RuTi3 (#63)
functional: DFT (r2SCAN)
atomic volume: 15.6 Å³/atom

CdGeP2 chalcopyrite
functional: MS2
atomic volume: 22.5 Å³/atom
lab value: volume 22.15 Å³/atom (diffraction)

Li3AcBi2 (P-3m1)
functional: DFT (r2SCAN)
atomic volume: 26.0 Å³/atom

CdMgS2SeZn (#9)
functional: PET-MAD-S 1.6 (machine-learned potential)
atomic volume: 23.4 Å³/atom

MnCrCo2Ge2 (C2/m)
functional: DFT (r2SCAN)
atomic volume: 12.7 Å³/atom

CoGeNb (#62)
functional: SevenNet-l3i5 (machine-learned potential)
atomic volume: 14.3 Å³/atom

Pb4Se2SnTe3 (#44)
functional: DFT (PBEsol)
atomic volume: 31.0 Å³/atom

Ag3InLa3 (#2)
functional: SevenNet-0 (machine-learned potential)
atomic volume: 28.4 Å³/atom

LaY5As6 (C2/m)
functional: PET-OMAD-S (machine-learned potential)
atomic volume: 24.6 Å³/atom

CaMg4Pd2 (#136)
functional: r²SCAN+rVV10
atomic volume: 20.8 Å³/atom

In3S4 (C2/m)
functional: r²SCAN+D3(BJ)
atomic volume: 22.2 Å³/atom
lab value: In3S4 (Fd-3m): volume 22.02 Å³/atom (diffraction)

AgO2Ra2ReS4 (#139)
functional: DFT (PBEsol)
atomic volume: 21.4 Å³/atom

Sb2SeTe2 (#10)
functional: PET-OMat-S+D3(BJ) (machine-learned potential)
atomic volume: 29.8 Å³/atom
lab value: Sb2SeTe2 (R-3m): volume 30.32 Å³/atom (302 K, diffraction)

ordered In0.5Ga0.5S0.5Se0.5 (#31)
functional: PET-MAD-S 1.6+D3(BJ) (machine-learned potential)
atomic volume: 23.8 Å³/atom

Ag2AuNTe4 (#113)
functional: DFT-LDA
atomic volume: 25.2 Å³/atom

TiVO4 (Pmc21)
functional: PET-OMat-S (machine-learned potential)
atomic volume: 16.8 Å³/atom

CaTi2In2Ga2 (Imm2)
functional: DFT (r2SCAN)
atomic volume: 20.0 Å³/atom

LaY3Lu4O12 (Pm)
functional: MACE-MPA-0 (machine-learned potential)
atomic volume: 13.9 Å³/atom

ordered Ta0.5Nb0.5As1.75P0.25 (#1)
functional: DFT (r2SCAN)
atomic volume: 17.8 Å³/atom

ordered Mg0.75Cd0.25TiN2 (#1)
functional: DFT (PBEsol)
atomic volume: 12.6 Å³/atom

Ir2MgSc3 (#123)
functional: DFT (r2SCAN)
atomic volume: 19.4 Å³/atom

BaCuGa2 (#63)
functional: DFT (PBEsol)
atomic volume: 22.0 Å³/atom

NaLiNiO2 (P3m1)
functional: DFT (PBEsol)
atomic volume: 10.3 Å³/atom

AsBiK2Mg2 (#99)
functional: DFT (r2SCAN)
atomic volume: 30.1 Å³/atom